compound, symmetry, case, observed, functional, remark, result
ordered CdSiAs₁.₅P₀.₅, "C2, no. 5", -, -, r²SCAN, -, hole polaron mass 0.25 m_e
LaNiIrGe2, I-4m2, -, -, r2SCAN with spin–orbit coupling, -, magnetic anisotropy constant 0.034 MJ/m³; magnetic anisotropy energy 0.019 meV per magnetic atom
Sr₃MnSn₂O₉, "P-3m1, no. 164", -, -, r2SCAN with spin–orbit coupling, -, "orbital moments (spins along [0.05 0.10 1], Mn) -0.019 μB; orbital moments (spins along a, Mn) -0.018 μB"
TiF₂, "Pc, no. 7", -, TiF2 (Fm-3m): volume = 11.42 Å³/atom (diffraction), r2SCAN+U+rVV10, -, volume 12 Å³ per atom
EuCo₂Si₂, "I4/mmm, no. 139", -, -, r2SCAN+U, -, Curie Weiss temperature 27 K
Rb2AmO3, C2/m, -, -, r²SCAN, -, nearest neighbours (Am–O) 2.26 Å; nearest neighbours (Rb–O) 2.71 Å
IrP₃O₉, "P-1, no. 2", holes, -, HSE06 with spin–orbit coupling, "The holes are so heavy that they may hop rather than move in bands, which the calculation assumes", Seebeck coefficient at 300 K (doping 1e+21 per cm³) 143 μV/K
MnRhZn, "Cm, no. 8", -, -, r2SCAN with spin–orbit coupling, -, "orbital moments (spins along [1 0 0.88], Mn) 0.017 μB; orbital moments (spins along [1 0 0.88], Rh) 0.011 μB; orbital moments (spins along b, Mn) 0.020 μB"
Sc₂CoZn, "Cmcm, no. 63", -, -, r²SCAN, -, Curie temperature 322 K; magnon bandwidth 333 meV
Zr₂Co₂In, "Cmmm, no. 65", -, -, r2SCAN with spin–orbit coupling, -, "orbital moments (spins along [1 0.19 0], Zr) 0.001 μB; orbital moments (spins along [1 0.19 0], Co) 0.061 μB; orbital moments (spins along [1 −0.43 0], Zr) -0.003 μB; orbital moments (spins along [1 −0.43 0], Co) 0.053 μB"
CsCl₂F, "P4/mmm, no. 123", -, -, r2SCAN+rVV10 shifted to the HSE06 gap, -, Abbe number 20
Sr₂IrN, "P4/mmm, no. 123", 193Ir Mössbauer spectrum, -, r2SCAN+rVV10, -, quadrupole splitting (Ir) -8.76 mm/s; field gradient Vzz (Ir) -56.8 ×10²¹ V/m²; field gradient's asymmetry (Ir) 0.00
ordered Hf₀.₅Ti₁.₅Mn, "P4/mmm, no. 123", -, -, r²SCAN, -, Curie temperature 1090 K; mean field temperature 1370 K; Curie Weiss temperature 1370 K; magnon bandwidth 439 meV
Sr₂Sb₂O₂Se₃, "C2/m, no. 12", F replacing O, -, HSE06, "further charges may be stable; By its imaginary polar vibration the perfect crystal would distort at 0 K, and these numbers are for the undistorted form", transition level above valence band (+1/-1) 0.77 eV; transition level below conduction band (+1/-1) 0.39 eV
"a-Te-Sb-Se (33 at.% Sb and 32 at.% Se, balance Te)", -, -, -, r2SCAN with HSE06's shift, a learned potential made the glass; this method missed its lab check, refractive index at 1550 nm 3.950
TiFe4Si3, P4/mmm, electrons, -, HSE06 with spin–orbit coupling, -, highest power factor over relaxation time (300 K) 39 ×10¹⁰ W/(m K² s); highest power factor over relaxation time (600 K) 62 ×10¹⁰ W/(m K² s); highest power factor over relaxation time (900 K) 68 ×10¹⁰ W/(m K² s)